TiSi2O6 in C2, +1% uniaxial strain along [010]; B3LYP; calculated E_gap: 6.39 eV
orthorhombic MgSiN2, +2% (010) biaxial strain; RPBE; calculated E_gap: 3.99 eV [lab value: unstrained MgSiN2 (Pna21): band gap 5.6 eV (X-ray emission and absorption)]
WSnS5 in C2, applied [010]–[100] shear of +4.5%; HSE06@PBE (remark: doubtful: the cells may differ in a second way, such as a distortion that only some of them made, so their differences needn't come from the stated change); calculated E_gap: 1.16 eV
NaHS in P21/m, applied [001]–[010] shear of +5.4%; GW (G0W0 from PBE); calculated E_gap: 5.25 eV
Y2TiAlO6 in P4/mmm; r²SCAN; calculated E_gap: 0.00 eV
rhombohedral In2O3, -2% (0001) biaxial strain; HSE06@PBE; calculated E_gap: 2.50 eV [lab value: unstrained In2O3 (corundum type, R-3c): band gap 3.0 eV (approximate)]
SiO2 in I-4; PBE+D3(BJ); calculated E_gap: 7.26 eV [lab value: SiO2 (phase not stated): band gap 9.0 eV (indirect)]
Ge2BiSb3Te8 in Pm; PW91; calculated E_gap: 0.26 eV
Al6ZnAgHf4 in C2/m, applied [010]–[100] shear of +4.5%; rev-vdW-DF2; calculated E_gap: 0.00 eV
Nb2LiNaO6 in R3; HSE06@PBE; calculated E_gap: 5.13 eV
La3NbO7 in Cmcm, -4.5% uniaxial strain along [100], other dimensions held; GGA-PBE; calculated E_gap: 2.89 eV [lab value: unstrained La3NbO7 (phase not stated): band gap 3.9 eV (powder)]
AlYSc3N5 in R3m; HSE03; calculated E_gap: 0.89 eV
TaNbMo2P4 in Amm2; rSCAN; calculated E_gap: 0.00 eV
Cu4KSe3 in P4/mmm; r2SCAN+D3(BJ); calculated E_gap: 0.00 eV [lab value: band gap 0 eV (metallic, no gap)]
PbCl2, 2D slab, biaxially strained in plane by +3%; HSE; calculated E_gap: 3.94 eV
SnCuO2 in P4mm, on the lattice of SnCdO2; r2SCAN+D3(BJ); calculated E_gap: 0.00 eV
Hf2LaKO6 in P4/mmm; GGA-PBEsol; calculated E_gap: 3.42 eV
ZrW2N3 in P3m1, in the W2MoN3 lattice; r2SCAN+D3(BJ)+SOC; calculated E_gap: 0.00 eV
PdCuIn in P3m1; DFT-LDA; calculated E_gap: 0.00 eV
trigonal Se; PBE+D3(BJ); calculated E_gap: 0.45 eV [lab value: band gap 1.74 eV (hexagonal, 300 K)]
CdCl2 in R-3m, +3% biaxial strain in the (0001) plane; DFT-LDA; calculated E_gap: 3.03 eV [lab value: unstrained CdCl2 (R-3m): band gap 6.4 eV (single crystal, near-normal-incidence reflectance)]
hexagonal Na3Sb; optB88-vdW; calculated E_gap: 0.52 eV [lab value: band gap 1.1 eV (α)]
Nb2LiKO6 in R3; GW (G0W0 from PBE); calculated E_gap: 4.15 eV
FeSi-type RuSi, +1.5% (001) biaxial strain; GW (G0W0 from PBE) (remark: doubtful: the step to a band edge, which was taken from another method's bands, may not hold here); calculated E_gap: 0.29 eV [lab value: unstrained RuSi (P213): band gap 0.26 eV (electrical transport)]
Hf2AgLaO6 in P4/mmm, pressure: 8 GPa; HSE06@PBE; calculated E_gap: 3.07 eV
Mo2AlKO8 in P-3m1, +2.4% (0001) biaxial strain; HSE06@PBE; calculated E_gap: 5.63 eV
1T-SnSe2 in P-3m1; GW (G0W0 from PBE); calculated E_gap: 0.79 eV [lab value: band gap 1.02 eV]
brownmillerite Sr2In2O5 in Ima2; HSE06@PBE; calculated E_gap: 2.33 eV
Al2InYO6 in R32, in the LaYAl2O6 lattice; rSCAN; calculated E_gap: 2.73 eV
ZrSiC2 in P63mc; GGA-PBEsol; calculated E_gap: 0.78 eV
PbGeSe3 in R3m, in the PbSiSe3 lattice; rev-vdW-DF2; calculated E_gap: 0.00 eV
Rb4SeS4 in P-43m, applied [110]–[001] shear of +4.5%; DFT-LDA; calculated E_gap: 1.39 eV